Simulation summary

We ran r²SCAN on tetragonal ScIn7 intermetallic (space group P4/mmm, tetragonal) and found that its magnetic moment is 0.00 μ_B/atom.
We ran G₀W₀@r2SCAN on 4H-SnS2 and found that its minimum over k of Ec(k) − Ev(k) in r2SCAN-based G0W0 is 2.63 eV and its r2SCAN-based G0W0 direct–fundamental gap difference is 0.24 eV. Experimentally, SnS2 (CdI2 type (C6), P-3m1) has a smallest direct gap of 2.88 eV (direct transition, optical absorption).
When tetragonal lithium copper aluminum phosphide (Li2CuAlP2) (space group P-4m2, tetragonal) is calculated with r2SCAN+rVV10, the volumetric mass density is 3.02 g/cm^3, the E_compound − E_competing phases is 51 meV per atom and the cohesive energy per atom is 3.65 eV per atom.
We ran r2SCAN+U on rhombohedral zinc zirconium fluoride (ZnZrF6) (space group R-3, rhombohedral) and found that its magnetic moment is 0.00 μ_B/atom.
When orthorhombic samarium thallium silicide (Sm7Tl6Si2) (space group Cmmm, orthorhombic) is calculated with r²SCAN, the formation enthalpy is -0.57 eV per atom.
We ran r2SCAN+U+rVV10 on orthorhombic thallium manganese chloride (TlMnCl3) (space group Pnma, orthorhombic) and found that its magnetic moment is 0.00 μ_B/atom.
When CsRbCl2 (space group Fm-3m) is calculated with r2SCAN+rVV10, the volume per atom is 31.9 Å^3/atom.
When hexagonal potassium scandium indium selenide (KSc2InSe4) (space group P63/mmc, hexagonal) is calculated with HSE06, the calculated smallest direct gap is 2.32 eV.
When tetragonal Mn2Fe2PdZn intermetallic (space group P4/nmm, tetragonal) is calculated with r²SCAN, the formation enthalpy is -0.17 eV per atom.
We ran HSE06 on SrO (space group Pm-3m) and found that its calculated smallest direct gap is 4.39 eV. Experimentally, SrO (Fm-3m) has a smallest direct gap of 5.79 eV (at X, at an unstated temperature, by optical measurements, on a single crystal).
We ran r2SCAN+rVV10 on tetragonal manganese zinc phosphide (MnZnP) (space group P4/nmm, tetragonal) and found that its volume per atom is 14.0 Å^3/atom.
When CsCl-type GdAu is calculated with r²SCAN, the volumetric mass density is 12.40 g/cm^3, the E_compound − E_competing phases is 38 meV per atom, the cohesive energy per atom is 4.57 eV per atom and the electronic density of states at the Fermi level N(EF) is 0.53 per eV per atom.
We ran the Bethe-Salpeter equation (on r2SCAN's bands) on triclinic Ra4TiSi3O12 (space group P1, triclinic) and found that its lowest singlet exciton binding energy from the Bethe–Salpeter equation is 1.952 eV, its energy of the first bright exciton relative to the lowest singlet exciton is 1130 meV, its splitting between the lowest singlet and the first non-dark singlet is 0.000 meV, its total oscillator strength density of the lowest-lying bright exciton is 0.10 per nm³, its first bright exciton's oscillator strength in its most strongly absorbed polarisation is 0.3 per nm³ and its ΔEST is 142.4 meV.
When rhombohedral NaCuAs2O6 (space group R3, rhombohedral) is calculated with r²SCAN, the calculated energy band gap is 0.49 eV.
We ran r2SCAN+rVV10 on triclinic VN3S2Cl2 (space group P-1, triclinic) and found that its volumetric mass density is 2.52 g/cm^3, its E_compound − E_competing phases is 323 meV per atom and its cohesive energy per atom is 3.91 eV per atom.
We ran HSE06 on tetragonal barium silver mercury oxide (BaAg2Hg2O4) (space group P4/nbm, tetragonal) and found that its calculated smallest direct gap is 1.32 eV.
We ran r2SCAN+rVV10 on tetragonal Ti4NiBi2 intermetallic (space group I4/mcm, tetragonal) and found that its magnetic moment is 0.00 μ_B/atom.
When hexagonal Ta2AuBe3 intermetallic (space group P63/mmc, hexagonal) is calculated with r²SCAN, the magnetic moment is 0.00 μ_B/atom.
We ran HSE06 on monoclinic Si2Te3 (space group C2/m, monoclinic) and found that its calculated energy band gap is 1.95 eV. Measurements on Si2Te3 (P-31c) find a band gap of 2.2 eV.
We ran r2SCAN+rVV10 on hexagonal BOF (space group P63, hexagonal) and found that its magnetic moment is 0.00 μ_B/atom.
We ran r2SCAN+rVV10 on TlIrS2 (space group R-3m) and found that its formation enthalpy is -0.44 eV per atom.
When 2H-LiTaS2 is calculated with r²SCAN, the B0 is 89 GPa.
When ReB2-type MnB2 (without spin polarization) is calculated with PBE, the modulus of elasticity in shear is 235 GPa and the elastic modulus is 553 GPa.
When ZrCu (space group Pm-3m) is calculated with PBE, the volumetric mass density is 7.33 g/cm^3, the E_compound − E_competing phases is 52 meV per atom, the cohesive energy per atom is 4.98 eV per atom and the electronic density of states at the Fermi level N(EF) is 1.33 per eV per atom. Measurements on ZrCu (amorphous, metallic glass) find a density of 7.33 g/cm³.
We ran r²SCAN on hexagonal molybdenum chromium nickel phosphide (MoCrNi2P4) (space group P-6m2, hexagonal) and found that its formation enthalpy is -0.53 eV per atom.
When orthorhombic Pt2CuAl intermetallic (space group Pmmn, orthorhombic) is calculated with r²SCAN, the volume per atom is 13.8 Å^3/atom.
When tetragonal lutetium copper selenide (LuCuSe2) (space group P-421m, tetragonal) is calculated with r2SCAN+D4, the formation enthalpy is -1.32 eV per atom.
When K2NaAlP2 (space group Ibam) is calculated with r²SCAN, the optical dielectric constant calculated with r2SCAN is 5.21.
When LiBiS2 (space group I41/amd) is calculated with HSE06+D3, the volume per atom is 20.2 Å^3/atom.
We ran r²SCAN on hexagonal Zr2AgAl3 intermetallic (space group P63/mmc, hexagonal) and found that its formation enthalpy is -0.51 eV per atom.
When Be2B2O5 (space group Imm2) is calculated with HSE06, the calculated energy band gap is 7.70 eV.
When Mo3B (space group P6322) is calculated with r²SCAN, the volumetric mass density is 8.99 g/cm^3, the E_compound − E_competing phases is 308 meV per atom, the cohesive energy per atom is 5.73 eV per atom and the electronic density of states at the Fermi level N(EF) is 0.45 per eV per atom.